DFT results

crystal	space group	case	theory	calculated band gap [eV]	observed
MoTe2	-	sheet	HSE06@PBE	1.67	-
Mn2AlB2 MAB phase	Cmmm	-	MS2	0.00	band gap = 0 eV (metallic, no gap)
InGa2AlO6	R3	77% unlike-species pairs, R3 ordering	HSE06@PBE	3.89	-
Ba2TiVS6	P-3m1	-1% biaxial strain in the (0001) plane	DFT (r2SCAN)	0.00	-